DFT results

Q: What does r²SCAN give for Ga$_{9}$Pd$_{3}$Ca$_{2}$ (C2/c, No. 15)?
A: The Fermi-level density of states is 0.15 per eV per atom.

Task: estimate the r²SCAN result for Rh$_{4}$GaLiO$_{8}$ (F-43m, No. 216).
Answer: electron effective mass m$_{n}$* (density of states) 1.2 m_e, effective density of states at the conduction band edge at 300 K 3.2e+19 cm⁻³, CB1–CB2 separation 0.47 eV, effective hole mass 4.4 m_e, hole density-of-states effective mass 12 m_e and N$_{v}$ at 300 K 1e+21 cm⁻³

Task: estimate the HSE06 result for NpU$_{2}$N$_{6}$ (C2/m, No. 12).
Answer: computed electronic band gap 1.02 eV

Q: What does r²SCAN give for Al$_{2}$RhNi$_{8}$Nb (P4/mmm, No. 123)?
A: The Nb-site V$_{zz}$ is 0.46 ×10²¹ V/m², the η of the EFG at Nb is 0.00, the absolute value of eQV_zz/h at the niobium nucleus is 3.53 MHz, the highest nuclear quadrupole resonance frequency of niobium is 0.588 MHz, the Rh-site V$_{zz}$ is -10.4 ×10²¹ V/m² and the η of the EFG at Rh is 0.00.

Task: estimate the r2SCAN+U result for Nb$_{3}$MnO$_{6}$ (C2/m, No. 12).
Answer: shear modulus of elasticity 83.7 GPa, Young modulus 220 GPa, Poisson's ratio 0.31, density 6.03 g cm⁻³, incompressibility K 193 GPa and A$_{U}$ 0.63

Task: estimate the r²SCAN result for Ti$_{2}$HfSe$_{4}$ (C2/m, No. 12).
Answer: absolute value of eQV_zz/h at the titanium nucleus 13.8 MHz and highest nuclear quadrupole resonance frequency of titanium 2.69 MHz

Q: What does r2SCAN+rVV10 give for CuC$_{5}$NH$_{3}$I$_{4}$ (P-1, No. 2)?
A: The cell volume per atom is 19.5 Å3/atom.
Measurements on it find a volume of 20.22 Å³/atom (223 K, diffraction).

Q: What does r2SCAN+U give for Pu$_{2}$Br$_{2}$F$_{3}$ (C2/m, No. 12)?
A: The largest sphere-integrated spin magnetic moment is 4.80 μ_B.

Q: What does r²SCAN give for Ir$_{9}$FeV$_{2}$ (P4/mmm, No. 123)?
A: The absolute value of the spin moment μ$_{S}$ at the Fe site (SOC included) is 3.33 μ_B.

Task: estimate the r2SCAN+rVV10 shifted to the HSE06 gap result for ordered InBr$_{0.5}$Cl$_{0.5}$ (Amm2, No. 38).
Answer: a-axis refractive index at 589 nm 3.38, b-axis refractive index at 589 nm 2.73 and c-axis refractive index at 589 nm 3.00

Task: estimate the r²SCAN result for ordered RhIn$_{0.2}$Ga$_{0.8}$ (P4/mmm, No. 123).
Answer: cell volume per atom 14.1 Å3/atom

Task: estimate the r²SCAN result for Sr2MgAg3Al4 (P-4m2).
Answer: heat of formation -0.22 eV atom⁻¹